{"formula": "cubic aluminum arsenide", "xc": "DFT (PBEsol)", "atomic volume [Å³ per atom]": 23, "measured": "volume = 22.67 Å³/atom (diffraction)"}
{"formula": "Bi2S3", "case": "sheet", "xc": "revPBE+D3(BJ)", "electron affinity χ [eV]": 5.1}